Calculated properties

As measured, unstrained MnTe (NiAs type, P63/mmc) has a = 4.12, c = 6.7 Å (composition may deviate from nominal). Calculations on MnTe [P63/mmc] (-0.5% biaxial strain in the (0001) plane) with PBEsol (remark: doubtful) yield a lattice parameter c of 6.214 Å.
With PW91, we obtain for SbFeO<sub>3</sub> [R3c, No. 161] (spins ferromagnetic) a net spin moment of 0.47 μ_B/atom.
Calculations on W<sub>2</sub>SSe<sub>3</sub> [P3m1, No. 156] (+1% uniaxial strain along [1-100]) with SevenNet-l3i5+D3(BJ) (machine-learned potential) yield a strain energy of 0.740 meV per atom and a uniaxial stress σ (positive in tension) of 1.251 GPa.
Calculations on Zr<sub>3</sub>Mo<sub>3</sub>GaSn [R3, No. 146] (at 3 GPa) with r2SCAN+rVV10 yield a density of states N(E) averaged over approximately E<sub>F</sub> ± 0.2 eV of 1.016 states/eV per atom.
Experiment gives Mo0.25W0.75S2 (alloy, P63/mmc) an optical gap of 1.9 eV (1 layer, reflectance contrast at room temperature). Calculations on MoW<sub>3</sub>S<sub>8</sub> [Imm2, No. 44] (-0.8% biaxial strain in the (001) plane) with optB88-vdW yield a theoretical electronic band gap of 0.80 eV.
With SevenNet-0 (machine-learned potential), we obtain for SnSiO<sub>4</sub> [P2<sub>1</sub>, No. 4] (at 4.5 GPa) a volume per atom of 13.1 Å^3/atom.
With LDA, we obtain for MoNb [P4/mmm, No. 123] a volume per atom of 16.4 Å^3/atom.
With PBEsol, we obtain for GeSc<sub>2</sub>SeTe<sub>3</sub> [Imm2, No. 44] a volume per atom of 26.8 Å^3/atom.
As measured, unstrained Al2O3 (C2/m) has a volume of 9.37 Å³/atom (diffraction). Calculations on theta-Al<sub>2</sub>O<sub>3</sub> (-4.5% biaxial strain in the (001) plane) with LDA yield a volume per atom of 8.7 Å^3/atom.
Calculations on TaMo<sub>2</sub>CN<sub>2</sub> [P-6m2, No. 187] with PBEsol yield an E<sub>form</sub> of -0.75 eV atom⁻¹.
With PET-OMAD-S (machine-learned potential), we obtain for InGa<sub>5</sub>Sb<sub>2</sub>As<sub>4</sub> [Pm, No. 6] a volume per atom of 25.5 Å^3/atom.
Calculations on CaSSe<sub>4</sub> [Pmn2<sub>1</sub>, No. 31] with PBE0 yield a theoretical direct band gap of 1.891 eV.
Calculations on SiC [P-6m2, No. 187] with RPBE yield a density of states N(E) averaged over approximately E<sub>F</sub> ± 0.2 eV of 0.280 states/eV per atom, a Fermi-surface average of v<sub>F</sub> of 10.85 10⁵ m/s and a relative energy vs. the R3m polymorph of 1309 meV per atom.
Calculations on CrFeCl<sub>4</sub> [Cm, No. 8] with rev-vdW-DF2 yield a density of states N(E) averaged over approximately E<sub>F</sub> ± 0.2 eV of 0.597 states/eV per atom, a spin polarisation of the electronic states near the Fermi level of -51.55 % and a maximum spin magnetic moment on a single atom of 3.592 μB.
Experiment gives KO4I (I41/a) a formation enthalpy of -467.2 kJ/mol (298 K). Calculations on KO4I [I41/a] with SevenNet-0 (machine-learned potential) yield an E<sub>form</sub> of -0.79 eV atom⁻¹.
Calculations on InAlO<sub>3</sub> [Pm-3m, No. 221] with SevenNet-l3i5 (machine-learned potential) yield an isotropic aggregate V<sub>P</sub> of 7.066 km/s, a transverse acoustic velocity v<sub>T</sub> in polycrystalline form of 3.738 km/s and a Debye temperature (elastic) of 572.3 K.
Calculations on Sr2CaTi3O9 [P4/mmm] (at 4.5 GPa) with r2SCAN yield an effective mass of electrons of 0.58 m0.
Calculations on a two-dimensional crystal of SnGeSe<sub>2</sub> (+3.2% uniaxial strain in its plane, at right angles to a shortest lattice vector) with HSE06 (remark: doubtful: the k-points may have missed a band edge, or a crossing of bands) yield a theoretical direct band gap of 1.568 eV.
With AM05, we obtain for Zn3SeTe2 [C222] an effective mass of electrons of 0.09 m0.
Calculations on NiPd [P-6m2, No. 187] with PET-OMat-S (machine-learned potential) yield a compression modulus of 179 GPa.
With LDA, we obtain for MgZnPI [P3m1, No. 156] a theoretical direct band gap of 0.678 eV.
Calculations on In<sub>6</sub>Te<sub>2</sub>Se<sub>3</sub>S [Cm, No. 8] with LDA (remark: doubtful: it includes the strain energy of another functional's geometry) yield an E<sub>form</sub> of -0.41 eV atom⁻¹.
Experimentally, Ga2O3 (C2/m) has a Debye temperature of 738 K. Experimentally, Ga2O3 (β, C2/m) has a Poisson's ratio of 0.295 (298 K, Voigt average of measured single-crystal stiffnesses). Calculations on Ga<sub>2</sub>O<sub>3</sub> [P-3m1, No. 164] with CHGNet 0.3.0 (machine-learned potential) (remark: doubtful: it relaxed to a cell whose proportions differ from the given one's by over 8%) yield an elastic stiffness coefficient c<sub>44</sub> of 2.42 GPa, a Poisson's ratio (Hill) of 0.378, an isotropic aggregate V<sub>P</sub> of 3.506 km/s, a transverse acoustic velocity v<sub>T</sub> in polycrystalline form of 1.551 km/s and a Debye temperature (elastic) of 223.0 K.
Calculations on CdHgTe<sub>2</sub> [P-4m2, No. 115] with r2SCAN yield a compression modulus of 40 GPa.
With GW (G0W0 from PBE), we obtain for SnGeSi<sub>6</sub> [R3m, No. 160] (at 2 GPa) a theoretical electronic band gap of 0.55 eV.
Calculations on BaGa<sub>2</sub>Al<sub>2</sub> [C2/m, No. 12] with PBEsol yield an average distance from the Ba site to its 16 nearest neighbors of 3.513 Å.
Calculations on Zr<sub>4</sub>GeBi<sub>7</sub> [Pm, No. 6] with PET-MAD-S 1.6 (machine-learned potential) yield a lowest ω<sub>opt</sub>(Γ) (< 0 if imaginary) of 45.24 cm⁻¹.
With LDA, we obtain for HfSnO<sub>4</sub> [Cmmm, No. 65] (remark: doubtful: it includes the strain energy of another functional's geometry) a relative energy vs. the R-3m polymorph of -97.33 meV per atom.
Calculations on GeSn<sub>2</sub>SSe<sub>2</sub> [P3m1, No. 156] with LDA yield a volume per atom of 23.2 Å^3/atom.
Measurements on VTe (P63/mmc) find a volume of 20.61 Å³/atom (diffraction). With PET-OMat-S (machine-learned potential), we obtain for VTe [Cmcm] (remark: doubtful: it relaxed to a cell whose proportions differ from the given one's by over 8%) a volume per atom of 22.0 Å^3/atom.
Calculations on MgZnO<sub>2</sub> [R-3m, No. 166] with r2SCAN yield a volume per atom of 9.5 Å^3/atom.
With PBE+D3(BJ), we obtain for Cd2AsI [R3m] an E<sub>form</sub> of -0.28 eV atom⁻¹.